DFT results

Ba₂HfRuO₆ (Fm-3m) / MACE-MPA-0 (machine-learned potential) / bulk modulus B: 167 GPa
ZrCoP (F-43m) / DFT (PBE) / bulk modulus B: 167 GPa
Ge3Si5 (Pmm2) / DFT (PBEsol) / bulk modulus B: 84 GPa
orthorhombic Li₂NiO₂ / DFT (PBEsol) / bulk modulus B: 106 GPa
W2SeS6O3 (Cmmm) / PET-OMat-S (machine-learned potential) / bulk modulus B: 63 GPa
Li2AgAs (Cmcm) / DFT (PBE) / bulk modulus B: 37 GPa
α-Zr (P63/mmc) / DFT (r2SCAN) / bulk modulus B: 95 GPa [lab value: bulk modulus 92 GPa (hcp (alpha), 300 K, XRD P-V-T data)]
Fe3CoPdNi (P4mm) / EAM (force field) (remark: doubtful: it relaxed to a cell whose proportions differ from the given one's by over 8%) / bulk modulus B: 164 GPa
CSi₂ (Imma) / PET-MAD-S 1.6 (machine-learned potential) / bulk modulus B: 148 GPa
InAlO₃ (Cm) / SevenNet-l3i5 (machine-learned potential) / bulk modulus B: 158 GPa
TaTi₅C₄Si₂ (P-3m1) / PET-OMat-S (machine-learned potential) / bulk modulus B: 193 GPa
ordered InP₀.₂₅Sb₀.₇₅ (Cm) / PET-OMAD-S (machine-learned potential) / bulk modulus B: 46 GPa